First-principles data

Crystal  Space group  System  Theory  Remark  Result  lab value
cubic lithium iodide  -  -  GW (G₀W₀@PBE)  -  computed smallest direct gap 6.106 eV  band gap 5.9 eV
hexagonal La2O3  P-3m1  at 8 GPa  PET-OMAD-S (machine-learned potential)  doubtful: it relaxed to a cell whose proportions differ from the given one's by over 8%; without LO-TO splitting  highest zone-center phonon 396 cm⁻¹  La2O3 (P-3m1) at ambient pressure: highest zone-centre phonon 408 cm⁻¹ (single crystal, Raman spectroscopy)